Simulation summary

Compound	Space group	System	Functional	Result	experiment
ordered PbZr$_{0.5}$Ti$_{0.5}$N$_2$	#99	-	r²SCAN	density 8.200 g/cm3; mean nearest-neighbour (NN) spacing 2.086 Å; lattice parameter a 3.970 Å; lattice parameter c 7.830 Å; mean radius of the first coordination shell around the lead site 3.025 Å	-
Pb$_2$CoTeO$_6$	#148	+2.4% uniaxial deformation along [0001]	PBEsol	mean atomic volume 12.8 Å³/atom	unstrained Pb2CoTeO6 (Fm-3m): volume 12.82 Å³/atom (diffraction)
La$_3$CuPbSe$_7$	#173	-	PET-OMat-S (machine-learned potential)	shear modulus (VRH average) 18.83 GPa; isotropic Young's modulus in the Voigt–Reuss–Hill (VRH) scheme 49.22 GPa; c$_{11}$ 76.92 GPa; c$_{12}$ 29.09 GPa; c$_{13}$ 34.65 GPa; c$_{33}$ 44.65 GPa	-
B2 MgY	#221	-	BLYP	compression modulus 42 GPa	bulk modulus 42 GPa (Voigt average from measured stiffnesses)